Simulation summary

We ran PBE+D3(BJ) on 8H-silicon carbide (biaxial ε_∥ = +0.8%, (0001) plane) and found that its theoretical smallest direct gap is 2.864 eV. Experiment gives unstrained SiC (cubic, F-43m) a smallest direct gap of 6.0 eV (300 K).
When a two-dimensional (2D) nanosheet of TiSSe (+2.4% in-plane uniaxial strain perpendicular to the shortest lattice vector) is calculated with GFN1-xTB (tight binding), the theoretical smallest direct gap is 0.201 eV.
When Mg3Zn5O8 [P3m1] (P3m1 chemical order, 12% hetero-pairs) is calculated with HSE03, the theoretical smallest direct gap is 2.609 eV.
When K2WO4 (potassium wolframate) [C2/m] (under an applied pressure of 3 GPa) is calculated with r2SCANh, the theoretical smallest direct gap is 6.400 eV.
When BiInSe2Te [R3m] is calculated with DFT-LDA, the theoretical smallest direct gap is 0.416 eV.
When Rb2HgF4 [I4/mmm] (under an applied pressure of 2 GPa) is calculated with PBE+D4, the theoretical smallest direct gap is 3.463 eV.
When B8N6PAs [Pmm2] is calculated with PBE+D3 (remark: doubtful: the gap is so narrow that the bands may be crossed or inverted), the theoretical smallest direct gap is 0.233 eV.
When Y2ScIn3N6 [C2] (+0.8% axial strain in the [001] direction) is calculated with GGA-PBEsol, the theoretical smallest direct gap is 1.345 eV.
When Sc2AlN3 [P-3m1] is calculated with DFT-LDA, the theoretical smallest direct gap is 1.688 eV.
We ran B3LYP on TiO2 (titania) [P6_222] and found that its theoretical smallest direct gap is 5.307 eV. In experiments on TiO2 (anatase, I41/amd), the smallest direct gap is 3.5 eV.
We ran rVV10 on Mo2S3Te [P3m1] (-0.5% axial strain in the [11-20] direction) and found that its theoretical smallest direct gap is 0.770 eV.
When BeLa2Sb2Se [P-6m2] is calculated with DFT-LDA, the theoretical smallest direct gap is 0.607 eV.
When Bi2Sb2Se3Te3 [Cm] (under an applied pressure of 1.5 GPa) is calculated with vdW-DF-C09 (remark: doubtful: the gap is so narrow that the bands may be crossed or inverted), the theoretical smallest direct gap is 0.144 eV.
We ran GW (G0W0@PBE) on AlN (aluminum nitride) and found that its theoretical smallest direct gap is 5.535 eV. In the lab, it shows a band gap of 6.0 eV (hexagonal).
We ran DFT-LDA on Sn3Si5 [C2/c] ([100] axis strained by -3.6%, remaining dimensions unchanged) and found that its theoretical smallest direct gap is 0.237 eV.
When ZnO (zinc(II) oxide) [F-43m] is calculated with HSE, the theoretical smallest direct gap is 2.386 eV. As measured, it has a band gap of 3.27 eV (zinc blende).
We ran PBEsol0 on β-hafnium nitride chloride and found that its theoretical smallest direct gap is 4.385 eV. Experimentally, HfNCl (R-3m) has a smallest direct gap of 4.0 eV (powder, optical spectroscopy).
We ran HSE06@PBE on In2AlAs3 [I-4m2] (cell parameters taken from In2AlP3) and found that its theoretical smallest direct gap is 1.703 eV.
When ScInCd2Al2O8 [Pm] (under an applied pressure of 12 GPa) is calculated with HSE06+D3(BJ)-ATM, the theoretical smallest direct gap is 2.879 eV.
We ran HSE06@PBE on In2ClBr [Amm2] and found that its theoretical smallest direct gap is 1.594 eV.
We ran GFN1-xTB (tight binding) on SnSi5Ge6 [Pm] (+1.6% axial strain in the [100] direction) and found that its theoretical smallest direct gap is 0.362 eV.
When SiO2 (silicon dioxide) [Ama2] is calculated with WC, the theoretical smallest direct gap is 5.754 eV. Experiment gives SiO2 (P42/mnm) an optical gap of 8.75 eV (single crystal, 290 K, optical absorption threshold).
We ran HSE on tetragonal potassium hexachlorostannate(IV) and found that its theoretical smallest direct gap is 3.995 eV.
When Zr3Sn3N8 [R3m] (cell parameters taken from Zr3Ge3N8) is calculated with HSE06@PBE, the theoretical smallest direct gap is 1.713 eV.
When a two-dimensional (2D) nanosheet of GaSe (gallium(II) selenide) is calculated with HSE06@PBE, the theoretical smallest direct gap is 2.817 eV.
When PbHfO3 (lead hafnate) [P4mm] is calculated with rSCAN, the theoretical smallest direct gap is 3.087 eV. As measured, PbHfO3 (perovskite, Pbam) has a band gap of 3.4 eV (optical measurement).
When CdZnS2 [P3m1] is calculated with AM05, the theoretical smallest direct gap is 1.560 eV.
We ran HSE03 on BiSb3SeTe5 [Cm] and found that its theoretical smallest direct gap is 0.321 eV.
We ran r²SCAN on BaCaHfZrO6 [I-4] (-1% biaxial strain in the (100) plane) and found that its theoretical smallest direct gap is 4.417 eV.
When monoclinic hafnium dioxide [P2_1/c] is calculated with r²SCAN, the theoretical smallest direct gap is 4.647 eV. As measured, it has a smallest direct gap of 5.61 eV (monoclinic, powder, 300 K, diffuse reflectance).
We ran HSE06@PBE on SnGe2O6 [C2/c] (biaxial ε_∥ = +1%, (001) plane) and found that its theoretical smallest direct gap is 4.069 eV.
We ran GGA-PBEsol on Pb2ZnO3 [C2/m] (on the lattice of Sn2ZnO3) and found that its theoretical smallest direct gap is 1.324 eV.